{"formula": "super-tetragonal BiFeO3", "xc": "DFT (r2SCAN)", "remark": "not the ground state; doubtful: it includes the strain energy of another functional's geometry", "energy of formation [eV per atom]": -1.47}
{"formula": "TaSbO5", "sg": "Cmmm", "xc": "HSE06@PBE", "calculated band gap [eV]": 1.90}
{"formula": "AgInS2", "sg": "Aem2", "xc": "SevenNet-l3i5 (machine-learned potential)", "energy relative to the I-42d order [meV/atom]": 40.54}
{"formula": "MoSeTe", "sg": "P-6m2", "xc": "rev-vdW-DF2", "remark": "doubtful", "hole mass (harmonic mean over directions) [m_e]": 0.916}
{"formula": "sigma-Ta2Al", "sg": "P42/mnm", "xc": "r2SCAN+SOC", "density of states within about 0.4 eV of the Fermi level [states/eV per atom]": 0.584}
{"formula": "w-BN", "sg": "P63mc", "case": "uniaxial [0001] strain of +3%", "xc": "PBEsol+D3(BJ)", "lowest optical phonon at the zone centre (negative if imaginary) [cm⁻¹]": 464.9, "mean electronic relative permittivity": 4.688, "measured": "unstrained BN (zincblende, F-43m): electronic permittivity 4.46 (300 K)"}
{"formula": "TaW3Se4Te4", "sg": "P3m1", "xc": "rVV10", "volume [Å³ per atom]": 24.3}
{"formula": "BaSrHfZrO6", "sg": "Pmmm", "case": "uniaxial [001] strain of -0.5%", "xc": "B3LYP", "calculated smallest direct gap [eV]": 5.426}
{"formula": "In5Sb4Bi", "sg": "Imm2", "case": "-1.5% (001) biaxial strain", "xc": "PET-OMat-S (machine-learned potential)", "energy relative to the unstrained cell [meV/atom]": 2.190, "mean in-plane stress, positive in tension [GPa]": -0.665}
{"formula": "InTe", "case": "2D sheet, +2% equibiaxial in-plane strain", "xc": "hybrid DFT (HSE06)", "ionization potential [eV]": 5.74}
{"formula": "SrAgSF", "sg": "P4/nmm", "case": "uniaxial [001] strain of -2.4%", "xc": "DFT-PBEsol", "mean transverse strain [%]": 0.758}
{"formula": "Ga2SeS", "case": "2D sheet", "xc": "DFT-PBE", "mean electron mass [electron masses]": 0.19}
{"formula": "NaLiNi2O4", "sg": "P2/m", "xc": "MACE-MPA-0 (machine-learned potential)", "volume [Å³ per atom]": 9.3}
{"formula": "cubic perovskite BaRuO3", "sg": "Pm-3m", "case": "at 4 GPa", "xc": "DFT (LDA)", "remark": "doubtful", "net moment [μB per atom]": 0.19, "measured": "BaRuO3 (3C cubic perovskite, Pm-3m) at ambient pressure: saturation moment per atom 0.16 μB"}
{"formula": "AlGaAs2", "sg": "Pmn21", "xc": "GFN1-xTB (tight binding)", "bulk modulus [GPa]": 61}
{"formula": "RuCoIrSi6", "sg": "P3m1", "xc": "DFT-PBEsol", "energy of formation [eV per atom]": -0.48}